{"compound": "ZrGe2O6", "space_group": "P-31m", "system": "temperature: 300", "method": "DFT-r2SCAN", "lattice thermal conductivity in its best direction at 300 K by the Boltzmann equation in r2SCAN [W/(m K)]": 17.79, "mean lattice thermal conductivity with one isotope of each element at 300 K by the Boltzmann equation in r2SCAN [W/(m K)]": 17.61, "share of the heat-carrying phonons' scattering that is by four-phonon collisions at 300 K by the Boltzmann equation in r2SCAN [%]": 2.2, "free path beyond which half of the heat is carried at 300 K by the Boltzmann equation in r2SCAN [nm]": 54.2, "lattice thermal conductivity along a at 300 K by the Boltzmann equation in r2SCAN [W/(m K)]": 17.79, "lattice thermal conductivity along b at 300 K by the Boltzmann equation in r2SCAN [W/(m K)]": 17.79}
{"compound": "ordered CdSe0.75S0.25", "space_group": "I-42m", "method": "DFT-r2SCAN", "lattice thermal conductivity in its best direction at 300 K by the Boltzmann equation in r2SCAN [W/(m K)]": 7.55}
{"compound": "MgCdZnAs2", "space_group": "I41/acd", "system": "temperature: 300", "method": "DFT-r2SCAN", "lattice thermal conductivity in its best direction at 300 K by the Boltzmann equation in r2SCAN [W/(m K)]": 0.63, "mean lattice thermal conductivity with one isotope of each element at 300 K by the Boltzmann equation in r2SCAN [W/(m K)]": 0.59, "share of the heat-carrying phonons' scattering that is by four-phonon collisions at 300 K by the Boltzmann equation in r2SCAN [%]": 20.4, "free path beyond which half of the heat is carried at 300 K by the Boltzmann equation in r2SCAN [nm]": 20.7, "lattice thermal conductivity along a at 300 K by the Boltzmann equation in r2SCAN [W/(m K)]": 0.63, "lattice thermal conductivity along b at 300 K by the Boltzmann equation in r2SCAN [W/(m K)]": 0.63}
{"compound": "KBa3VAs4", "space_group": "P-43n", "system": "temperature: 300", "method": "DFT-r2SCAN", "lattice thermal conductivity in its best direction at 300 K by the Boltzmann equation in r2SCAN [W/(m K)]": 0.76, "mean lattice thermal conductivity with one isotope of each element at 300 K by the Boltzmann equation in r2SCAN [W/(m K)]": 0.76, "share of the heat-carrying phonons' scattering that is by four-phonon collisions at 300 K by the Boltzmann equation in r2SCAN [%]": 3.7, "free path beyond which half of the heat is carried at 300 K by the Boltzmann equation in r2SCAN [nm]": 39.0, "lattice thermal conductivity along a at 300 K by the Boltzmann equation in r2SCAN [W/(m K)]": 0.76, "lattice thermal conductivity along b at 300 K by the Boltzmann equation in r2SCAN [W/(m K)]": 0.76}
{"compound": "CdInPS", "space_group": "R3m", "system": "temperature: 300, grain: 20", "method": "r2SCAN+rVV10", "lattice thermal conductivity in its best direction at 300 K by the Boltzmann equation in r2SCAN [W/(m K)]": 17.56, "mean lattice thermal conductivity with one isotope of each element at 300 K by the Boltzmann equation in r2SCAN [W/(m K)]": 17.74, "share of the heat-carrying phonons' scattering that is by four-phonon collisions at 300 K by the Boltzmann equation in r2SCAN [%]": 26.6, "free path beyond which half of the heat is carried at 300 K by the Boltzmann equation in r2SCAN [nm]": 175.4, "lattice thermal conductivity along a at 300 K by the Boltzmann equation in r2SCAN [W/(m K)]": 17.56, "lattice thermal conductivity along b at 300 K by the Boltzmann equation in r2SCAN [W/(m K)]": 17.56}
{"compound": "RbTlGa2Te3", "space_group": "C2/m", "system": "temperature: 300", "method": "r2SCAN+rVV10", "lattice thermal conductivity in its best direction at 300 K by the Boltzmann equation in r2SCAN [W/(m K)]": 0.91, "mean lattice thermal conductivity with one isotope of each element at 300 K by the Boltzmann equation in r2SCAN [W/(m K)]": 0.63, "share of the heat-carrying phonons' scattering that is by four-phonon collisions at 300 K by the Boltzmann equation in r2SCAN [%]": 22.1, "free path beyond which half of the heat is carried at 300 K by the Boltzmann equation in r2SCAN [nm]": 6.1, "lattice thermal conductivity along a at 300 K by the Boltzmann equation in r2SCAN [W/(m K)]": 0.73, "lattice thermal conductivity along b at 300 K by the Boltzmann equation in r2SCAN [W/(m K)]": 0.44}
{"compound": "Be7GeN6", "space_group": "C222", "system": "temperature: 300", "method": "DFT-r2SCAN", "lattice thermal conductivity in its best direction at 300 K by the Boltzmann equation in r2SCAN [W/(m K)]": 34.45, "mean lattice thermal conductivity with one isotope of each element at 300 K by the Boltzmann equation in r2SCAN [W/(m K)]": 32.59, "share of the heat-carrying phonons' scattering that is by four-phonon collisions at 300 K by the Boltzmann equation in r2SCAN [%]": 1.9, "free path beyond which half of the heat is carried at 300 K by the Boltzmann equation in r2SCAN [nm]": 96.7, "lattice thermal conductivity along a at 300 K by the Boltzmann equation in r2SCAN [W/(m K)]": 27.14, "lattice thermal conductivity along b at 300 K by the Boltzmann equation in r2SCAN [W/(m K)]": 34.45}
{"compound": "digallium pentatelluride", "space_group": "P4/nnc", "system": "temperature: 300", "method": "r2SCAN+rVV10", "lattice thermal conductivity in its best direction at 300 K by the Boltzmann equation in r2SCAN [W/(m K)]": 1.88, "mean lattice thermal conductivity with one isotope of each element at 300 K by the Boltzmann equation in r2SCAN [W/(m K)]": 1.38, "share of the heat-carrying phonons' scattering that is by four-phonon collisions at 300 K by the Boltzmann equation in r2SCAN [%]": 9.7, "free path beyond which half of the heat is carried at 300 K by the Boltzmann equation in r2SCAN [nm]": 47.8, "lattice thermal conductivity along a at 300 K by the Boltzmann equation in r2SCAN [W/(m K)]": 1.10, "lattice thermal conductivity along b at 300 K by the Boltzmann equation in r2SCAN [W/(m K)]": 1.10}
{"compound": "chalcopyrite beryllium silicon nitride", "space_group": "I-42d", "system": "temperature: 300, grain: 20", "method": "DFT-r2SCAN", "lattice thermal conductivity in its best direction at 300 K by the Boltzmann equation in r2SCAN [W/(m K)]": 204.64, "mean lattice thermal conductivity with one isotope of each element at 300 K by the Boltzmann equation in r2SCAN [W/(m K)]": 187.12, "share of the heat-carrying phonons' scattering that is by four-phonon collisions at 300 K by the Boltzmann equation in r2SCAN [%]": 2.2, "free path beyond which half of the heat is carried at 300 K by the Boltzmann equation in r2SCAN [nm]": 178.8, "lattice thermal conductivity along a at 300 K by the Boltzmann equation in r2SCAN [W/(m K)]": 166.28, "lattice thermal conductivity along b at 300 K by the Boltzmann equation in r2SCAN [W/(m K)]": 166.28}
{"compound": "AgGaSn2P4", "space_group": "I-4", "system": "temperature: 300, grain: 50", "method": "DFT-r2SCAN", "lattice thermal conductivity in its best direction at 300 K by the Boltzmann equation in r2SCAN [W/(m K)]": 14.88, "mean lattice thermal conductivity with one isotope of each element at 300 K by the Boltzmann equation in r2SCAN [W/(m K)]": 15.05, "share of the heat-carrying phonons' scattering that is by four-phonon collisions at 300 K by the Boltzmann equation in r2SCAN [%]": 13.0, "free path beyond which half of the heat is carried at 300 K by the Boltzmann equation in r2SCAN [nm]": 266.8, "lattice thermal conductivity along a at 300 K by the Boltzmann equation in r2SCAN [W/(m K)]": 14.88, "lattice thermal conductivity along b at 300 K by the Boltzmann equation in r2SCAN [W/(m K)]": 14.88}
{"compound": "TcAlSi", "space_group": "P4/nmm", "system": "temperature: 300, grain: 20", "method": "DFT-r2SCAN", "lattice thermal conductivity in its best direction at 300 K by the Boltzmann equation in r2SCAN [W/(m K)]": 30.72, "mean lattice thermal conductivity with one isotope of each element at 300 K by the Boltzmann equation in r2SCAN [W/(m K)]": 27.77, "share of the heat-carrying phonons' scattering that is by four-phonon collisions at 300 K by the Boltzmann equation in r2SCAN [%]": 4.0, "free path beyond which half of the heat is carried at 300 K by the Boltzmann equation in r2SCAN [nm]": 37.0, "lattice thermal conductivity along a at 300 K by the Boltzmann equation in r2SCAN [W/(m K)]": 30.72, "lattice thermal conductivity along b at 300 K by the Boltzmann equation in r2SCAN [W/(m K)]": 30.72}
{"compound": "YAg2Zn2(AsO4)3", "space_group": "I41/acd", "system": "temperature: 300", "method": "DFT-r2SCAN", "lattice thermal conductivity in its best direction at 300 K by the Boltzmann equation in r2SCAN [W/(m K)]": 2.13, "mean lattice thermal conductivity with one isotope of each element at 300 K by the Boltzmann equation in r2SCAN [W/(m K)]": 1.75, "share of the heat-carrying phonons' scattering that is by four-phonon collisions at 300 K by the Boltzmann equation in r2SCAN [%]": 6.2, "free path beyond which half of the heat is carried at 300 K by the Boltzmann equation in r2SCAN [nm]": 24.7, "lattice thermal conductivity along a at 300 K by the Boltzmann equation in r2SCAN [W/(m K)]": 1.56, "lattice thermal conductivity along b at 300 K by the Boltzmann equation in r2SCAN [W/(m K)]": 1.56}
{"compound": "CrTi3(PO4)6", "space_group": "R3", "method": "DFT-r2SCAN", "lattice thermal conductivity in its best direction at 300 K by the Boltzmann equation in r2SCAN [W/(m K)]": 1.39}
{"compound": "YTa3N6", "space_group": "P2_1/m", "method": "DFT-r2SCAN", "lattice thermal conductivity in its best direction at 300 K by the Boltzmann equation in r2SCAN [W/(m K)]": 4.87, "ratio of the lattice thermal conductivity to the linear expansion at 300 K in r2SCAN [MW/m]": 0.33}
{"compound": "TiGe3O8", "space_group": "Pmmm", "system": "temperature: 300", "method": "DFT-r2SCAN", "lattice thermal conductivity in its best direction at 300 K by the Boltzmann equation in r2SCAN [W/(m K)]": 38.54, "mean lattice thermal conductivity with one isotope of each element at 300 K by the Boltzmann equation in r2SCAN [W/(m K)]": 26.94, "share of the heat-carrying phonons' scattering that is by four-phonon collisions at 300 K by the Boltzmann equation in r2SCAN [%]": 4.0, "free path beyond which half of the heat is carried at 300 K by the Boltzmann equation in r2SCAN [nm]": 40.7, "lattice thermal conductivity along a at 300 K by the Boltzmann equation in r2SCAN [W/(m K)]": 21.38, "lattice thermal conductivity along b at 300 K by the Boltzmann equation in r2SCAN [W/(m K)]": 18.59}
{"compound": "Tl6UO12", "space_group": "R-3", "system": "temperature: 300", "method": "DFT-r2SCAN", "lattice thermal conductivity in its best direction at 300 K by the Boltzmann equation in r2SCAN [W/(m K)]": 2.77, "mean lattice thermal conductivity with one isotope of each element at 300 K by the Boltzmann equation in r2SCAN [W/(m K)]": 2.40, "share of the heat-carrying phonons' scattering that is by four-phonon collisions at 300 K by the Boltzmann equation in r2SCAN [%]": 10.0, "free path beyond which half of the heat is carried at 300 K by the Boltzmann equation in r2SCAN [nm]": 23.0, "lattice thermal conductivity along a at 300 K by the Boltzmann equation in r2SCAN [W/(m K)]": 2.21, "lattice thermal conductivity along b at 300 K by the Boltzmann equation in r2SCAN [W/(m K)]": 2.21}
{"compound": "Ag2CuTaTe4", "space_group": "P-42m", "system": "temperature: 300", "method": "DFT-r2SCAN", "lattice thermal conductivity in its best direction at 300 K by the Boltzmann equation in r2SCAN [W/(m K)]": 3.20, "mean lattice thermal conductivity with one isotope of each element at 300 K by the Boltzmann equation in r2SCAN [W/(m K)]": 2.65, "share of the heat-carrying phonons' scattering that is by four-phonon collisions at 300 K by the Boltzmann equation in r2SCAN [%]": 16.7, "free path beyond which half of the heat is carried at 300 K by the Boltzmann equation in r2SCAN [nm]": 115.1, "lattice thermal conductivity along a at 300 K by the Boltzmann equation in r2SCAN [W/(m K)]": 2.35, "lattice thermal conductivity along b at 300 K by the Boltzmann equation in r2SCAN [W/(m K)]": 2.35}
{"compound": "gamma-tantalum oxide nitride", "method": "DFT-r2SCAN", "lattice thermal conductivity in its best direction at 300 K by the Boltzmann equation in r2SCAN [W/(m K)]": 12.30, "ratio of the lattice thermal conductivity to the linear expansion at 300 K in r2SCAN [MW/m]": 4.45}
{"compound": "yttrium vanadate", "space_group": "I4_1/amd", "system": "temperature: 300", "method": "DFT-r2SCAN", "lattice thermal conductivity in its best direction at 300 K by the Boltzmann equation in r2SCAN [W/(m K)]": 11.47, "mean lattice thermal conductivity with one isotope of each element at 300 K by the Boltzmann equation in r2SCAN [W/(m K)]": 9.26, "share of the heat-carrying phonons' scattering that is by four-phonon collisions at 300 K by the Boltzmann equation in r2SCAN [%]": 7.8, "free path beyond which half of the heat is carried at 300 K by the Boltzmann equation in r2SCAN [nm]": 23.6, "lattice thermal conductivity along a at 300 K by the Boltzmann equation in r2SCAN [W/(m K)]": 8.14, "lattice thermal conductivity along b at 300 K by the Boltzmann equation in r2SCAN [W/(m K)]": 8.14, "lab value": "thermal conductivity 8.9 W/(m K) (in the basal plane, 295 K, quasi-one-dimensional flash method)"}
{"compound": "CsTlAg2Mn6Te8", "space_group": "Pmc21", "system": "temperature: 300", "method": "r2SCAN+rVV10", "remark": "without scattering by spins", "lattice thermal conductivity in its best direction at 300 K by the Boltzmann equation in r2SCAN [W/(m K)]": 0.43, "mean lattice thermal conductivity with one isotope of each element at 300 K by the Boltzmann equation in r2SCAN [W/(m K)]": 0.33, "lattice thermal conductivity along a at 300 K by the Boltzmann equation in r2SCAN [W/(m K)]": 0.15, "lattice thermal conductivity along b at 300 K by the Boltzmann equation in r2SCAN [W/(m K)]": 0.43, "lattice thermal conductivity along c at 300 K by the Boltzmann equation in r2SCAN [W/(m K)]": 0.41}
{"compound": "BeTe", "space_group": "P63mc", "system": "temperature: 300", "method": "DFT-r2SCAN", "lattice thermal conductivity in its best direction at 300 K by the Boltzmann equation in r2SCAN [W/(m K)]": 58.95, "mean lattice thermal conductivity with one isotope of each element at 300 K by the Boltzmann equation in r2SCAN [W/(m K)]": 102.00, "share of the heat-carrying phonons' scattering that is by four-phonon collisions at 300 K by the Boltzmann equation in r2SCAN [%]": 9.7, "free path beyond which half of the heat is carried at 300 K by the Boltzmann equation in r2SCAN [nm]": 140.0, "lattice thermal conductivity along a at 300 K by the Boltzmann equation in r2SCAN [W/(m K)]": 58.95, "lattice thermal conductivity along b at 300 K by the Boltzmann equation in r2SCAN [W/(m K)]": 58.95}
{"compound": "ordered BeTe0.5Se0.5", "space_group": "I-42d", "system": "temperature: 300", "method": "DFT-r2SCAN", "lattice thermal conductivity in its best direction at 300 K by the Boltzmann equation in r2SCAN [W/(m K)]": 43.66, "mean lattice thermal conductivity with one isotope of each element at 300 K by the Boltzmann equation in r2SCAN [W/(m K)]": 65.77, "share of the heat-carrying phonons' scattering that is by four-phonon collisions at 300 K by the Boltzmann equation in r2SCAN [%]": 5.9, "free path beyond which half of the heat is carried at 300 K by the Boltzmann equation in r2SCAN [nm]": 169.8, "lattice thermal conductivity along a at 300 K by the Boltzmann equation in r2SCAN [W/(m K)]": 41.85, "lattice thermal conductivity along b at 300 K by the Boltzmann equation in r2SCAN [W/(m K)]": 41.85}
{"compound": "InSiAsO6", "space_group": "P312", "system": "temperature: 300", "method": "DFT-r2SCAN", "lattice thermal conductivity in its best direction at 300 K by the Boltzmann equation in r2SCAN [W/(m K)]": 22.84, "mean lattice thermal conductivity with one isotope of each element at 300 K by the Boltzmann equation in r2SCAN [W/(m K)]": 21.19, "share of the heat-carrying phonons' scattering that is by four-phonon collisions at 300 K by the Boltzmann equation in r2SCAN [%]": 2.9, "free path beyond which half of the heat is carried at 300 K by the Boltzmann equation in r2SCAN [nm]": 72.1, "lattice thermal conductivity along a at 300 K by the Boltzmann equation in r2SCAN [W/(m K)]": 22.84, "lattice thermal conductivity along b at 300 K by the Boltzmann equation in r2SCAN [W/(m K)]": 22.84}
{"compound": "Cs2K2PdPtC4", "space_group": "P4_12_12", "system": "temperature: 300", "method": "DFT-r2SCAN", "lattice thermal conductivity in its best direction at 300 K by the Boltzmann equation in r2SCAN [W/(m K)]": 2.15, "mean lattice thermal conductivity with one isotope of each element at 300 K by the Boltzmann equation in r2SCAN [W/(m K)]": 1.60, "share of the heat-carrying phonons' scattering that is by four-phonon collisions at 300 K by the Boltzmann equation in r2SCAN [%]": 19.6, "free path beyond which half of the heat is carried at 300 K by the Boltzmann equation in r2SCAN [nm]": 3.7, "lattice thermal conductivity along a at 300 K by the Boltzmann equation in r2SCAN [W/(m K)]": 2.15, "lattice thermal conductivity along b at 300 K by the Boltzmann equation in r2SCAN [W/(m K)]": 2.15}